compound  symmetry  case  theory  remark  result  measured
WMoS2Se2  Pm  -  DFT-LDA  -  theoretical band gap 0.69 eV  WMoS2Se2 (alloy, P63/mmc): optical gap 1.74 eV (nanostructure, UV-Vis absorbance)
zirconium nitride (ZrN)  P63/mmc  (10-10) face, thickness t = 11.0 Å  GGA-PBE  doubtful: it includes the strain energy of another functional's geometry  surface energy 2.05 J/m2  -